α-cristobalite SiO2 (space group P41212), (100) surface, 10.1 Å film | revTPSS | ionization potential (IP) 7.1 eV [experiment: SiO2 (amorphous): ionisation energy 9.4 eV]
Ge3Si3N8 (space group Pm), O substituting for N (site 4 of 8), 12.5% O | HSE06@PBE | calculated largest gap near E_F 1.303 eV | calculated highest occupied to lowest unoccupied eigenvalue gap 1.127 eV | total spin moment per cell 1 μB | maximum site-projected spin moment 0.205 μB
HfZr2CN2 (space group #156), P at the N position (P_N) (next to 3 Hf and 3 Zr), doped with 12.5% phosphorus | GGA-PBE | electronic density of states near the Fermi level (within about 0.4 eV) 0.290 states/eV per atom
Al4SiO8 (space group #12) | GGA-PBEsol | E_form -3.0 eV atom⁻¹
4H-SnS2, ultrathin sheet, 4L | PBE+D3(BJ) (remark: doubtful) | ionization potential (IP) 6.6 eV [experiment: SnS2 (P-3m1): ionisation energy 6.44 eV (single crystal, 300 K, slight surface contamination, possible band bending, XPS)]
CuPt-ordered InGaP2 (space group R3m), (11-20) surface, 8.0 Å film | rSCAN | EA 4.0 eV
La2NP (space group #166), Ca at the La position (Ca_La), 1 in every 14 substituted | GGA-PBE | substitution energy E_sub 1.3 eV
rucklidgeite (PbBi2Te4) (space group #166), ultrathin sheet, 2L | optB86b-vdW | calculated band-gap energy 0.7 eV [experiment: PbBi2Te4 (R-3m): band gap 0.23 eV (an indirect gap, at 17 K, by angle-resolved photoemission, on a single crystal)]
ordered AlSb0.5As0.5 (space group #115) | GGA-PBE | mass per unit volume 3.897 g/cm^3 | average nearest-neighbor distance 2.558 Å | mean bond length at the As site for 4-fold coordination 2.527 Å | mean bond length at the Sb site for 4-fold coordination 2.653 Å
CdBr2, neutral Cd vacancy in a sheet, 36-atom cell | GGA-PBE | vertical height h between the lowest and highest atoms 3.233 Å | average displacement of first-nearest-neighbor atoms away from the defect site 0.124 Å | max. displacement of host atoms 0.126 Å
In2TeSe (space group P3m1), sheet, 3 layers | r2SCAN+D3(BJ) | cleaving energy 0.3 J m⁻²
wurtzite InSb (space group P63mc), (11-20) surface, 9.4 Å film | GGA-PBE | EA 3.8 eV [experiment: InSb (zincblende, F-43m): electron affinity 4.59 eV (298 K)]